crystal	symmetry	system	experimental value	method	remark	V/N [A^3/atom]
TiPt₃Ag₂	#65	-	-	EAM (force field)	doubtful: it relaxed to a cell whose proportions differ from the given one's by over 8%	15.6
C₈H₂₀Cu₂I₂N₄S₄	#2	+1.5% biaxial strain in the (010) plane	unstrained C8H20Cu2I2N4S4 (P-1): volume = 12.75 Å³/atom (296 K, diffraction)	r²SCAN+D3(BJ)	-	12.3
P₈S₉	#166	-	-	r²SCAN+D3(BJ)	-	18.2
CaPb₂O₅	#15	-	-	hybrid DFT (HSE06)	-	15.5
baddeleyite-type titanium dioxide	#14	+1% uniaxial strain along [010]	unstrained TiO2 (P21/c): volume = 8.68 Å³/atom (diffraction)	PET-OMat-S (machine-learned potential)	-	10.0
VPt7	Fm-3m	at 8 GPa	-	DFT (PBEsol)	-	14.4
rhombohedral perovskite BiAlO₃	-	+1% biaxial strain in the (11-20) plane	-	hybrid DFT (HSE06)	-	11.3
Ta₂Mo₅	#12	-	-	hybrid DFT (HSE06)	-	16.0